Computed values

compound  space group  system  functional  calculated band gap [eV]  experiment
tetragonal Br1 I2 Pb1 Rb1  P4/mmm  -  PBE0@PBE  2.74  -
α-Si3N4  P31c  -  PBEsol  4.54  optical gap = 5.6 eV (powder, diffuse reflectance edge)
tetragonal ordered Hf0.5Zr0.25Ti0.25O2  P-42m  -  LDA+U  3.61  -
trigonal Al1 In2 Sb3  P3m1  -  HSE06  0.53  -
tetragonal Mo1 O6 Te1  P4/mmm  at 4.5 GPa  HSE06  1.94  -
NbReS2Se2  P-6m2  -1% uniaxial strain along [1-100]  SCAN  0.00  -
monoclinic Ca1 Cd1 Mg2 O4  Cm  -  HSE06@PBE  3.26  -
trigonal ordered AlP0.5As0.5  P3m1  fixed Ga2PAs cell  SCAN  2.06  -